{"formula": "La-123 (La-123)", "case": "-1.6% biaxial strain in the (001) plane", "xc": "DFT-r2SCAN", "remark": "doubtful", "density of states within about 0.4 eV of the Fermi level [states/eV per atom]": 0.253}
{"formula": "Cd3ZnSSe3", "sg": "Pm", "case": "+2.4% biaxial strain in the (001) plane, other dimensions held", "xc": "DFT-PBE", "mean distance to the nearest neighbour [Å]": 2.572, "shortest distance from Zn to its first shell of neighbours [Å]": 2.399, "longest distance from Zn to its first shell of neighbours [Å]": 2.599}
{"formula": "WMn", "sg": "R-3m", "xc": "DFT-PBEsol", "remark": "not the ground state", "energy of formation [eV/atom]": 0.38}
{"formula": "Bi5SbSe6", "sg": "P3m1", "xc": "PBE+D3(BJ)", "energy of formation [eV/atom]": -0.30}
{"formula": "MnFePtNi5", "sg": "Pmm2", "xc": "DFT-r2SCAN", "density of states within about 0.2 eV of the Fermi level [states/eV per atom]": 0.458, "spin polarisation near the Fermi level [%]": -37.11, "largest spin moment on one atom [μB]": 3.692}
{"formula": "GaLuO3", "sg": "C2/m", "xc": "PW91", "computed smallest direct gap [eV]": 2.768}
{"formula": "CrAlO2Cl2", "sg": "Pmm2", "case": "+3% uniaxial strain along [010], other dimensions held", "xc": "DFT-HSE06", "net moment [μB/atom]": 0.50}
{"formula": "chromium(III) oxychloride (CrOCl)", "sg": "P2/c", "xc": "LDA (VWN)", "net moment [μB/atom]": 0.00}
{"formula": "SiC", "sg": "Cm", "experimental value": "SiC (27-layer polytype, R3m): volume 10.34 Å³/atom (diffraction)", "xc": "PET-OMAD-S (machine-learned potential)", "volume [Å³/atom]": 10.5}
{"formula": "Fe4P", "sg": "Pm-3m", "xc": "DFT-r2SCAN", "net moment [μB/atom]": 2.16}
{"formula": "CrMnPGe", "sg": "Cm", "case": "-1% uniaxial strain along [100]", "xc": "DFT-PBEsol", "remark": "doubtful", "net moment [μB/atom]": 0.00}
{"formula": "IrCu2", "sg": "P-3m1", "case": "-1.5% biaxial strain in the (0001) plane", "xc": "CHGNet 0.3.0 (machine-learned potential)", "remark": "without LO-TO splitting", "top optical phonon [cm-1]": 223}
{"formula": "Fe6AgNi", "sg": "P-6m2", "xc": "LDA (VWN)", "net moment [μB/atom]": 1.18}
{"formula": "GeO2", "sg": "P42/mnm", "case": "on the lattice of TiO2", "experimental value": "unstrained GeO2 (rutile, P42/mnm): band gap 4.6 eV", "xc": "GW (G₀W₀@PBE)", "computed smallest direct gap [eV]": 2.194}
{"formula": "ZrTiGe2Se8", "sg": "Immm", "xc": "DFT-PBE", "energy of formation [eV/atom]": -0.51}
{"formula": "Ge2BiGaTe5", "sg": "P3m1", "case": "+3% uniaxial strain along [1-100]", "xc": "rev-vdW-DF2", "remark": "doubtful: the cells may differ in a second way, such as a distortion that only some of them made, so their differences needn't come from the stated change", "density of states within about 0.2 eV of the Fermi level [states/eV per atom]": 0.361, "energy relative to the unstrained cell [meV/atom]": 1.117}
{"formula": "InGaAlP3", "sg": "P3m1", "xc": "DFT-PBE", "volume [Å³/atom]": 23.0}
{"formula": "Li4ZrTiSi2O10", "sg": "P4mm", "xc": "DFT-HSE06", "computed smallest direct gap [eV]": 5.412}
{"formula": "PdNi2Si6", "sg": "I4/mmm", "case": "at 4.5 GPa", "xc": "DFT-PBE", "density of states within about 0.2 eV of the Fermi level [states/eV per atom]": 0.302}
{"formula": "W3MoS4Se4", "sg": "P3m1", "case": "+1.2% uniaxial strain along [1-100]", "xc": "PBE+D3(BJ)", "volume [Å³/atom]": 18.7}
{"formula": "Al3As2Sb", "sg": "Imm2", "case": "-1% biaxial strain in the (001) plane", "xc": "DFT-PBEsol", "longest distance from As to its first shell of neighbours [Å]": 2.477, "strain normal to the (001) plane [%]": 1.007}
{"formula": "Ga6AlAs6Sb", "sg": "Cm", "xc": "PET-OMat-S (machine-learned potential)", "lowest optical phonon at the zone centre (negative if imaginary) [cm⁻¹]": 56.01}
{"formula": "platinum disulfide (PtS2)", "sg": "Pnnm", "experimental value": "PtS2 (P-3m1): band gap 0.95 eV (layer-type structure)", "xc": "DFT-PBE", "computed band gap [eV]": 0.00}
{"formula": "HgZnTe2", "sg": "P3m1", "xc": "DFT-PBEsol", "density [g/cm³]": 6.938, "mean distance to the nearest neighbour [Å]": 2.685, "lattice constant a [Å]": 4.434, "lattice constant c [Å]": 7.326, "mean distance from the Hg site to its 4 nearest neighbours [Å]": 2.789}